DFT results

BaO₁₂Sn₄SrTi₂ (I4mm, tetragonal), -1% biaxial strain in the (001) plane by GGA-PBEsol -> hole effective mass mh* harmonically averaged over directions 0.750 m_0, energy difference ΔE with respect to the unstrained lattice 0.628 meV per atom, average in-plane stress (tensile positive) -0.671 GPa
C₁₈H₁₂N₄ (P1̄, triclinic), +3% biaxial strain in the (001) plane, other dimensions held by r²SCAN+rVV10 (remark: doubtful) -> hole effective mass mh* harmonically averaged over directions 1.216 m_0
In₂MgSSeTe₂ (Pc, monoclinic) by r²SCAN -> hole effective mass mh* harmonically averaged over directions 0.397 m_0, energy per atom referenced to the P1-ordered phase with 67% unlike pairs 12.04 meV per atom
C₁₇H₂₂O₅S (P1, triclinic) by MGGAC (remark: doubtful) -> hole effective mass mh* harmonically averaged over directions 7.999 m_0
Ba₂HIO (P1̄, triclinic), P-1 order with 57% unlike pairs by r²SCAN -> hole effective mass mh* harmonically averaged over directions 3.351 m_0, energy relative to the C2/m ordering 1.100 meV per atom
Al₄BiP₃ (I4̄2m, tetragonal) by HSE06 (remark: doubtful) -> hole effective mass mh* harmonically averaged over directions 0.293 m_0
BaBi2O4 (Fd-3m) by LAK (remark: doubtful) -> hole effective mass mh* harmonically averaged over directions 2.675 m_0
GeSb4STe6 (P-3m1) by r²SCAN+rVV10 (remark: doubtful: the gap is so narrow that the bands may be inverted) -> hole effective mass mh* harmonically averaged over directions 0.095 m_0
Zn8S5Se2Te (P3m1) by LAK -> hole effective mass mh* harmonically averaged over directions 0.337 m_0, median optical excitation energy 6.549 eV
Al₂BaO₆Sn (R3̄, rhombohedral), on the lattice of BaAl2PbO6 by GGA-PBEsol -> hole effective mass mh* harmonically averaged over directions 1.946 m_0
AsHInNa (P6₃mc, hexagonal) by GGA-PBEsol -> hole effective mass mh* harmonically averaged over directions 0.528 m_0, Voigt–Reuss–Hill shear modulus 19.36 GPa, Hill-averaged Young's modulus 47.78 GPa, elastic constant C11 79.25 GPa, elastic constant C12 26.75 GPa
PbRuO3 (P21/m), at 6 GPa by LDA (remark: doubtful) -> hole effective mass mh* harmonically averaged over directions 0.560 m_0
C26H8I2F14N2O4 (P-1) by r²SCAN+D3(BJ) (remark: doubtful) -> hole effective mass mh* harmonically averaged over directions 4.851 m_0
CuMnO₂ (P1̄, triclinic), +2% uniaxial strain along [100], other dimensions held by GGA-PBEsol -> hole effective mass mh* harmonically averaged over directions 1.709 m_0, largest on-site spin moment 3.502 μB, stress along the uniaxial loading direction (positive for tension) 4.626 GPa; vs measured: unstrained CuMnO2 (triclinic low-temperature crednerite (C-1 setting), P-1): ordered moment = 3.03 μB (for Mn, 4 K, neutron powder diffraction)
BGaN₂ (R3m, rhombohedral) by r²SCAN -> hole effective mass mh* harmonically averaged over directions 0.562 m_0
Al₂S₃ (Imm2, orthorhombic) by r²SCAN -> hole effective mass mh* harmonically averaged over directions 1.121 m_0
B₄N₃P (Amm2, orthorhombic) by GGA-PBEsol (remark: doubtful: the gap is so narrow that the bands may be inverted) -> hole effective mass mh* harmonically averaged over directions 0.250 m_0
C₈H₈OSe₂ (P1̄, triclinic) by MGGAC -> hole effective mass mh* harmonically averaged over directions 2.480 m_0
Ba₅P₄ (Cmce, orthorhombic) by GGA-PBEsol -> hole effective mass mh* harmonically averaged over directions 0.647 m_0
LaNbS₄ (I4₁/a, tetragonal) by TASK -> hole effective mass mh* harmonically averaged over directions 1.220 m_0
Ag2CuF4 (Cmce), +1% biaxial strain in the (001) plane, other dimensions held by GGA-PBEsol -> hole effective mass mh* harmonically averaged over directions 1.618 m_0, largest on-site spin moment 0.642 μB, energy difference ΔE with respect to the unstrained lattice 0.666 meV per atom, average in-plane stress (tensile positive) 1.309 GPa
IrLiNbTl (F4̄3m, cubic), on the lattice of LiNbIrAl by MVS -> hole effective mass mh* harmonically averaged over directions 0.231 m_0
AlAsInP (P3m1, trigonal) by optB88-vdW -> hole effective mass mh* harmonically averaged over directions 0.137 m_0, Voigt–Reuss–Hill shear modulus 33.35 GPa, Hill-averaged Young's modulus 84.87 GPa, elastic constant C11 108.8 GPa, elastic constant C12 42.14 GPa
TiSOCl6 (P-1), -1% biaxial strain in the (001) plane by rev-vdW-DF2 -> hole effective mass mh* harmonically averaged over directions 2.425 m_0, energy difference ΔE with respect to the unstrained lattice 0.445 meV per atom, average in-plane stress (tensile positive) -0.161 GPa
chalcopyrite MgP₂Si by MS-B86bl -> hole effective mass mh* harmonically averaged over directions 0.392 m_0
alpha-MoNiO₄, +2.4% biaxial strain in the (100) plane by GGA-PBEsol (remark: doubtful) -> hole effective mass mh* harmonically averaged over directions 3.548 m_0
K4NaLiB2P4 (Cm), at 1 GPa by GGA-PBEsol -> hole effective mass mh* harmonically averaged over directions 1.035 m_0, median optical excitation energy 4.005 eV
O₂Sr (Pa3̄, cubic) by r²SCAN -> hole effective mass mh* harmonically averaged over directions 1.681 m_0
HfO₄Si (Cmmm, orthorhombic), -2.4% biaxial strain in the (010) plane by LDA -> hole effective mass mh* harmonically averaged over directions 1.651 m_0
BiO₄Sb (Cmc2₁, orthorhombic) by MVS -> hole effective mass mh* harmonically averaged over directions 2.046 m_0
FNb₂O₇Sb (Cmmm, orthorhombic), -1.5% biaxial strain in the (001) plane by GGA-PBEsol -> hole effective mass mh* harmonically averaged over directions 2.127 m_0, energy difference ΔE with respect to the unstrained lattice 10.80 meV per atom, average in-plane stress (tensile positive) -9.459 GPa
NiAs-type BaO (P63/mmc) by r²SCAN (remark: doubtful) -> hole effective mass mh* harmonically averaged over directions 0.881 m_0